DFT results

Q: What does r2SCAN give for GeO2 (space group Pa-3)?
A: The νH is 0.247, the longitudinal wave velocity of the polycrystalline aggregate is 8.704 km s⁻¹, the transverse acoustic velocity vT in polycrystalline form is 5.044 km s⁻¹ and the θD from the mean sound velocity is 812.9 K.
When GeO2 (amorphous) is measured, the Poisson's ratio is 0.21 and the Debye temperature is 309 K (low-temperature limit). When GeO2 (rutile, P42/mnm) is measured, the longitudinal speed of sound is 8.56 km/s (293 K, Hill average of single-crystal elastic constants, ultrasonic pulse) and the transverse speed of sound is 4.9 km/s (298 K).

Q: What does PBE give for B2 NiAl (space group Pm-3m)?
A: The νH is 0.304, the longitudinal wave velocity of the polycrystalline aggregate is 6.583 km s⁻¹, the transverse acoustic velocity vT in polycrystalline form is 3.494 km s⁻¹ and the θD from the mean sound velocity is 506.1 K.
When it is measured, the Poisson's ratio is 0.313 (298 K).

Q: What does PBEsol give for NbMo (space group Pm-3m)?
A: The νH is 0.333, the longitudinal wave velocity of the polycrystalline aggregate is 6.030 km s⁻¹, the transverse acoustic velocity vT in polycrystalline form is 3.016 km s⁻¹, the θD from the mean sound velocity is 397.6 K, the C11 is 407.9 GPa and the C12 is 148.1 GPa.
When Nb0.5Mo0.5 (alloy, bcc, Im-3m) is measured, the Debye temperature is 380 K (calorimetric).

Q: What does r2SCAN give for rock-salt BaS (space group Fm-3m)?
A: The νH is 0.256, the longitudinal wave velocity of the polycrystalline aggregate is 4.319 km s⁻¹, the transverse acoustic velocity vT in polycrystalline form is 2.472 km s⁻¹ and the θD from the mean sound velocity is 254.5 K.

Q: What does PBE+D3(BJ) give for RuSe2 (space group Pa-3)?
A: The νH is 0.231, the longitudinal wave velocity of the polycrystalline aggregate is 5.910 km s⁻¹, the transverse acoustic velocity vT in polycrystalline form is 3.495 km s⁻¹ and the θD from the mean sound velocity is 444.5 K.

Task: estimate the r2SCAN result for ordered Ge0.125Si0.875 (space group P-43m).
Answer: νH 0.210, empirical-model Hv 10.23 GPa, longitudinal wave velocity of the polycrystalline aggregate 8.213 km s⁻¹, transverse acoustic velocity vT in polycrystalline form 4.974 km s⁻¹ and θD from the mean sound velocity 599.0 K

Q: What does LDA give for rock-salt HfC (space group Fm-3m)?
A: The νH is 0.204, the longitudinal wave velocity of the polycrystalline aggregate is 6.346 km s⁻¹, the transverse acoustic velocity vT in polycrystalline form is 3.869 km s⁻¹ and the θD from the mean sound velocity is 555.8 K.
Experiment gives it a Poisson's ratio of 0.166 (NaCl type, 298 K, sample density 11.94 g/cm3, not fully dense) and a Debye temperature of 549 K (calorimetric, per gram-atom basis, average or preferred value, low-temperature heat capacity).

Task: estimate the r2SCAN result for AuCu3-type YSn3.
Answer: νH 0.362, longitudinal wave velocity of the polycrystalline aggregate 3.546 km s⁻¹, transverse acoustic velocity vT in polycrystalline form 1.651 km s⁻¹ and θD from the mean sound velocity 187.1 K
As measured, it has a Debye temperature of 210 K (calorimetric).